Simulation summary

WC predicts that the (11-20) surface of AuInBi (space group P3m1) (9.4 Å film) has a theoretical VBM–CBM gap of 0.00 eV.

DFT-HSE06 gives tetragonal SmTiGe (samarium titanium germanide) (space group I4/mmm) a theoretical VBM–CBM gap of 0.00 eV.

BEEF-vdW gives Pd8Zn3P2 (space group Cmmm) a theoretical VBM–CBM gap of 0.00 eV.

vdW-DF-cx predicts that the (010) surface of La3Pt4Ge2 (space group C2/m) (6.5 Å film) has a theoretical VBM–CBM gap of 0.00 eV.

PBEsol+DMFT gives a (001) film of YMnGe (about 14 Å thick (on the ordered crystal's own axes), with Ga for the outermost Y) a theoretical VBM–CBM gap of 0.00 eV.

DFT-HSE06 predicts that a TiLiSi2O6 clinopyroxene(001) slab (space group C2/c) (5.0 Å thick film) has a theoretical VBM–CBM gap of 2.19 eV.

DFT-PBEsol predicts that Ca4Cd3HgGe4 (space group I-42m) has a theoretical VBM–CBM gap of 0.00 eV.

BEEF-vdW predicts that a tetragonal intermetallic MoFePtNi(100) slab (space group I-4m2) (5.4 Å thick film) has a theoretical VBM–CBM gap of 0.00 eV.

HISS gives a thin (10-10)-oriented layer of intermetallic AuBi (approximately 12 Å thick) a theoretical VBM–CBM gap of 0.00 eV.

DFT-r2SCAN gives monoclinic Ti3MoGe8 (titanium molybdenum germanide) (space group Pm) a theoretical VBM–CBM gap of 0.00 eV.

SG4 gives an orthorhombic intermetallic PdAu2In6(001) slab (space group Immm) (6.9 Å thick film) a theoretical VBM–CBM gap of 0.00 eV.

DFT-HSE06 predicts that Ti2FeRuAl4 (space group P-4m2) has a theoretical VBM–CBM gap of 0.65 eV.

HISS gives a two-dimensional crystal of rhombohedral SrTl2O2 (strontium thallium oxide) (space group R-3m) (layer count 1) a theoretical VBM–CBM gap of 3.30 eV.

DFT-HSE06 gives a (010) slab of monoclinic K2SrCd2O4 (potassium strontium cadmium oxide) (space group C2/m) (7.4 Å thick film) a theoretical VBM–CBM gap of 2.82 eV.

DFT (LDA) gives the (11-20) surface of SnGe4S2Se3 (space group R3m) (7.8 Å film) (remark: doubtful: the cells may differ in a second way, such as a distortion that only some of them made, so their differences needn't come from the stated change) a theoretical VBM–CBM gap of 0.76 eV.

GW (G0W0 from PBE) predicts that Li2O (space group Fm-3m) has a theoretical VBM–CBM gap of 7.29 eV. Measurements on it find a band gap of 8.0 eV.

HSE12s gives a monoclinic Cr2Sc2CSi2(100) slab (space group C2/m) (4.2 Å thick film) a theoretical VBM–CBM gap of 0.00 eV.

DD-r2SCANH predicts that orthorhombic SrMg2O3 (strontium magnesium oxide) (space group Immm) has a theoretical VBM–CBM gap of 6.43 eV.

HISS predicts that a monoclinic HgCd4S4Te(010) slab (space group Cm) (4.2 Å thick film) has a theoretical VBM–CBM gap of 3.15 eV.

DFT (LDA) predicts that orthorhombic GaSI (space group Pmn21) has a theoretical VBM–CBM gap of 0.79 eV.

DFT-r2SCAN gives the (110) surface of Cr2Co (space group I4/mmm) (8.5 Å film) a theoretical VBM–CBM gap of 0.00 eV.

DFT-HSE06 gives Cu2SiS3 (space group Imm2) a theoretical VBM–CBM gap of 1.21 eV. As measured, Cu2SiS3 (Cc) has a band gap of 2.56 eV (powder).

DFT-HSE06 predicts that an orthorhombic Ga2BN3(100) slab (space group Imm2) (8.8 Å thick film) has a theoretical VBM–CBM gap of 3.18 eV.

M06 predicts that monoclinic GaCdZnNO2 (space group P21) has a theoretical VBM–CBM gap of 2.47 eV.

r2SCAN+D3(BJ)-ATM predicts that orthorhombic Zn4CdS2Se3 (space group Imm2) has a theoretical VBM–CBM gap of 1.69 eV.

DFT (LDA) predicts that monoclinic AuAlS2 (gold aluminum sulfide) (space group P2/c) has a theoretical VBM–CBM gap of 0.94 eV.

TASK predicts that the (110) surface of NbPt2 (space group I4/mmm) (9.6 Å film) has a theoretical VBM–CBM gap of 0.00 eV.

DFT-HSE06 gives a thin (001)-oriented layer of intermetallic TiZnBi (~14 Å thick ({001} of the parent tetragonal lattice), outermost Bi replaced by As) a theoretical VBM–CBM gap of 0.00 eV.

DFT-HSE06 gives a (0001) slab of rhombohedral Pd3AuSb8 (palladium gold antimonide) (space group R-3) (7.5 Å thick film) a theoretical VBM–CBM gap of 0.00 eV.

HSEsol gives a (010) slab of monoclinic Bi3InS6 (bismuth indium sulfide) (space group P21/m) (6.0 Å thick film) a theoretical VBM–CBM gap of 1.97 eV.

DFT-r2SCAN predicts that the (101) surface of TaNbC2 (space group I41/amd) (4.0 Å film) has a theoretical VBM–CBM gap of 0.00 eV.

DFT-HSE06 predicts that a (11-20) slab of rhombohedral Pd3Ge4 (palladium germanide) (space group R-3m) (3.9 Å thick film) has a theoretical VBM–CBM gap of 0.00 eV.